Computed values

Ge3Si2C3 (space group Pm), +0.8% biaxial strain in the (100) plane by GFN1-xTB (tight binding) → atomic volume 15 Å³/atom
orthorhombic ordered Sn<sub>0.25</sub>Si<sub>0.25</sub>Ge<sub>0.5</sub> (space group No. 42), +3% biaxial strain in the (001) plane, other dimensions held by GGA-PBEsol → density of states N(E) averaged over approximately E<sub>F</sub> ± 0.2 eV 0.083 states/eV per atom, strain energy 18.06 meV atom⁻¹, average in-plane stress (tensile positive) 3.521 GPa
cubic Fe (iron) (space group No. 225) by WC (remark: doubtful) → density of states N(E) averaged over approximately E<sub>F</sub> ± 0.2 eV 1.603 states/eV per atom, average band velocity magnitude at E<sub>F</sub> 3.781 10⁵ m/s
rhombohedral molybdenum disulfide by GFN1-xTB (tight binding) (remark: doubtful: it relaxed to a cell whose proportions differ from the given one's by over 8%) → bulk modulus 53 GPa; vs experiment: bulk modulus = 49 GPa (3-layer polytype, powder, 300 K, synchrotron X-ray diffraction)
rhombohedral La<sub>2</sub>FeAlO<sub>6</sub> (space group No. 148), -1% biaxial strain in the (0001) plane by GGA-PBEsol → atomic volume 11 Å³/atom
MnN (space group Fm-3m) by AM05 → atomic volume 8 Å³/atom
Co3Cu2 (space group C2/m) by MACE-MPA-0 (machine-learned potential) → atomic volume 11 Å³/atom
monoclinic Si<sub>2</sub>GeO<sub>6</sub> (space group No. 5), -1.5% biaxial strain in the (001) plane by rigid-ion Morse (force field) → strain energy 1.494 meV atom⁻¹, average in-plane stress (tensile positive) -1.185 GPa
trigonal FeRhNi<sub>2</sub> (space group No. 156) by MACE-MPA-0 (machine-learned potential) → bulk modulus 183 GPa
monoclinic MoTa<sub>2</sub>VO<sub>8</sub> (space group No. 8), +0.5% biaxial strain in the (001) plane by revPBE → density of states N(E) averaged over approximately E<sub>F</sub> ± 0.4 eV 0.294 states/eV per atom, DOS spin polarization near E<sub>F</sub> -5.82 %, highest spin moment of any atom 2.005 Bohr magnetons
TlAuAs2 (space group P4/mmm) by GGA-PBE → ΔH<sub>f</sub> 0.2 eV atom⁻¹
orthorhombic AgIn<sub>3</sub> (space group No. 71) by r²SCAN+rVV10 (remark: doubtful: it includes the strain energy of another functional's geometry) → ΔH<sub>f</sub> 0.0 eV atom⁻¹
rhombohedral LiAsBr<sub>4</sub> (space group No. 166) by vdW-DF-C09 → atomic volume 24 Å³/atom
S (space group Cmmm) by vdW-DF-cx → density of states N(E) averaged over approximately E<sub>F</sub> ± 0.2 eV 0.445 states/eV per atom, average band velocity magnitude at E<sub>F</sub> 14.78 10⁵ m/s
orthorhombic Sr<sub>2</sub>CaF<sub>6</sub> (space group No. 71), +1.2% biaxial strain in the (001) plane by GGA-PBEsol → computed E<sub>g</sub> 6.9 eV
hexagonal SnC (tin carbide) (space group No. 186), started as P63mc (form 1) by GGA-PBE → atomic volume 16 Å³/atom
monoclinic ordered Sb<sub>2</sub>S<sub>1.5</sub>Te<sub>1.5</sub> (space group No. 12), -2.4% uniaxial strain along [001] by PBE+D3(BJ) → a 20.34 Å, lattice constant b 4.095 Å, c-axis length 6.740 Å, volumetric mass density 5.737 g/cm^3, average distance from each atom to its closest neighbor 2.760 Å, minimum distance from S to its nearest neighbors 2.579 Å
MoReS<sub>4</sub>, 2D slab, +1.5% biaxial strain in its plane by MS2 → density of states N(E) averaged over approximately E<sub>F</sub> ± 0.2 eV 0.700 states/eV per atom
MgTiO3 (space group I4/mcm) by rVV10 → atomic volume 11 Å³/atom; vs experiment: MgTiO3 (R-3): volume = 10.25 Å³/atom (diffraction)
trigonal ordered Cd<sub>0.5</sub>Zn<sub>0.5</sub>O (space group No. 156), -1.5% biaxial strain in the (0001) plane by r²SCAN → (0001) out-of-plane strain 1.433 %
orthorhombic Ag<sub>3</sub>Cu<sub>2</sub>NiAl<sub>2</sub> (space group No. 38) by PET-OMat-S (machine-learned potential) → frequency of the lowest Γ-point optical mode (negative values denote imaginary frequencies) 54.65 cm-1
orthorhombic ordered Ta<sub>0.5</sub>Nb<sub>0.5</sub>P (space group No. 44), -2% biaxial strain in the (010) plane by HSEsol → computed E<sub>g</sub> 0.0 eV
orthorhombic Pt<sub>3</sub>CoNi<sub>8</sub> (space group No. 47) by GGA-PBE (remark: doubtful: it includes the strain energy of another functional's geometry) → ΔH<sub>f</sub> 0.0 eV atom⁻¹
monoclinic VNb<sub>2</sub>TaO<sub>8</sub> (space group No. 10), -2% uniaxial strain along [100] by BLYP (remark: doubtful) → density of states N(E) averaged over approximately E<sub>F</sub> ± 0.4 eV 0.461 states/eV per atom, DOS spin polarization near E<sub>F</sub> 32.38 %, highest spin moment of any atom 1.747 Bohr magnetons